formula & space group & case & experiment & method & remark & result \\
\hline
ordered Sn$_{0.5}$Ge$_{0.5}$Sb$_2$Te$_4$ & R-3m, rhombohedral & +1.6% uniaxial deformation along [11-20], cell otherwise fixed & - & rVV10 & - & computed lowest direct bandgap 0.174 eV \\
zinc-blende beryllium sulfide & F-43m, cubic & - & - & RPBE & without LO-TO splitting & ω$_{max}$(Γ) 543 cm⁻¹ \\
In$_4$AuPd$_7$ & P-6m2, hexagonal & P = 8 GPa & - & GGA-PBE & - & DOS within ~0.4 eV of E$_F$ 0.348 states/eV per atom \\
ZnPbSSe & P4/mmm, tetragonal & - & - & PET-OMat-S (machine-learned potential) & - & bulk modulus K 55 GPa \\
GeSb2Se4 & I-4m2 & at 1 GPa & - & GGA-PBE & - & V/N 26.1 Å³/atom \\
ordered Mg$_{0.5}$Zn$_{0.5}$O & P3m1, trigonal & biaxial ε$_∥$ = -1%, (0001) plane & - & GGA-PBE & - & unit-cell parameter a 3.265 angstrom; lattice parameter c 10.54 angstrom; ρ$_{calc}$ 4.155 g cm⁻³; average nearest-neighbor distance 1.988 angstrom; d$_{min}$(Zn–first shell) 1.995 angstrom; longest Zn–neighbour distance in the first coordination sphere 2.013 angstrom \\
ZrTaGe2 & Immm & - & - & PET-OMat-S (machine-learned potential) & - & E$_f$ -0.33 eV atom⁻¹ \\
Ga3Al3P5As & Pmm2 & - & - & GFN1-xTB (tight binding) & - & elastic-constant Debye temperature T$_D$ 380.1 K \\
ZnZr & Pm-3m, cubic & - & - & PET-OMat-S (machine-learned potential) & - & v$_L$ (polycrystal) 4.722 km/s; isotropic aggregate V$_S$ 2.345 km/s; elastic-constant Debye temperature T$_D$ 295.6 K \\
K2CdZnP2 & P-6m2 & on the lattice of K2CdZnAs2 & - & GGA-PBEsol & doubtful & C13 4.66 GPa; C33 29.41 GPa; C44 13.73 GPa \\
cubic cesium lead bromide & - & uniaxially strained by +0.8% along [111] & unstrained CsPbBr3 (Pm-3m): volume = 40.45 Å³/atom (diffraction) & MACE-MPA-0 (machine-learned potential) & - & V/N 43.5 Å³/atom \\
HfSe$_{2}$SnTe$_{2}$ & C2 & ε = +1.5% along [100], all other strain components zero & - & GLLB-SC & - & electron effective mass 0.52 m_e \\
Nb$_2$Zr & I4/mmm, tetragonal & - & - & PET-OMat-S (machine-learned potential) & - & V/N 19.9 Å³/atom \\
ordered In$_{0.125}$Al$_{0.875}$N & P3m1, trigonal & - & - & PET-OMAD-S (machine-learned potential) & - & V/N 11.1 Å³/atom \\
InScTe$_3$ & - & 2D form & - & GGA-PBE & without LO-TO splitting & ω$_{max}$(Γ) 228 cm⁻¹ \\
KAgV3O7 & Fmmm & - & - & PBE+U & - & net magnetic moment μ 0.25 Bohr magnetons per atom \\
WMo3N4 & P63mc & +2% biaxial strain in the (0001) plane, other dimensions held & - & WC & - & DOS within ~0.4 eV of E$_F$ 0.395 states/eV per atom \\
ordered Hf$_{0.25}$Ti$_{0.75}$O$_2$ & Pm, monoclinic & biaxial ε$_∥$ = +2%, (001) plane & - & GGA-PBEsol & - & V/N 17.6 Å³/atom \\
alpha-lithium aluminate & R-3m, rhombohedral & biaxial ε$_∥$ = +1.2%, (0001) plane & - & GGA-PBEsol & - & lowest optical phonon frequency at Γ (imaginary shown as negative) 244.0 cm⁻¹; mean high-frequency relative permittivity 3.133 \\
Au3AgSn4 & Pmma & - & - & GGA-PBE & - & DOS within ~0.4 eV of E$_F$ 0.369 states/eV per atom \\
SnRbCsF$_6$ & P-3m1, trigonal & P-3m1 ordered phase, 100% dissimilar pairs & - & SevenNet-l3i5+D3(BJ) (machine-learned potential) & - & E$_f$ -2.86 eV atom⁻¹ \\
Zr$_2$HfN$_3$ & I4/mmm, tetragonal & - & - & PET-MAD-S 1.6 (machine-learned potential) & - & E$_f$ -1.96 eV atom⁻¹ \\
Ni3In2PBr & R3m & +2% biaxial strain in the (0001) plane & - & GGA-PBEsol & - & ε$_⊥$ (normal to the (0001) plane) -1.383 % \\
PbO (lead(II) oxide) & - & 2D form & - & rSCAN & - & electron affinity χ 1.93 eV \\